HSE06 gives rhombohedral Ga<sub>2</sub>Al<sub>2</sub>BP<sub>5</sub> [R3m, rhombohedral] a calculated direct gap E<sub>g</sub>,dir of 1.739 eV.

HSEsol predicts that TiRh [P4/mmm] (+2% biaxial strain in the (001) plane, other dimensions held) has a density of electronic states g(E) within roughly 0.2 eV on either side of the Fermi level of 0.793 states/eV per atom and a mean Fermi speed of 5.323 10⁵ m/s.

PBEsol gives tetragonal Cs<sub>2</sub>CrClBr<sub>5</sub> [I4mm, tetragonal] (AFM stacking of FM (101) layers) a ρ of 4.395 g/cm^3 and an average distance from each atom to its closest neighbor of 2.680 Å.

r2SCAN gives cubic Fe<sub>11</sub>Si<sub>5</sub> [Pm-3m, cubic] a magnetic moment of 0.99 μB per atom.

AM05 gives tetragonal WRhNi<sub>2</sub> [I4/mmm, tetragonal] (-1.5% equibiaxial strain in (100)) (remark: doubtful: the average over energy may be far from the value at the Fermi level itself, and can even change the other way) a density of electronic states g(E) within roughly 0.2 eV on either side of the Fermi level of 0.701 states/eV per atom.

vdW-DF3-opt2 gives orthorhombic LaCoSi<sub>2</sub> [Cmcm, orthorhombic] a density of electronic states g(E) within roughly 0.2 eV on either side of the Fermi level of 0.609 states/eV per atom.

Experiment gives unstrained Y2Ru2O7 (cubic pyrochlore, Fd-3m) an ordered moment of 1.36 μB (for Ru, neutron powder diffraction). PBEsol gives yttrium ruthenate pyrochlore (-3% biaxial strain in (001), no Poisson relaxation) a density of electronic states g(E) within roughly 0.4 eV on either side of the Fermi level of 0.653 states/eV per atom, a degree of spin polarisation around E<sub>F</sub> of -12.14 % and a maximum local spin moment of 0.260 μ_B.

LDA predicts that BaSr2Ag4 [Immm] has a density of electronic states g(E) within roughly 0.2 eV on either side of the Fermi level of 0.484 states/eV per atom.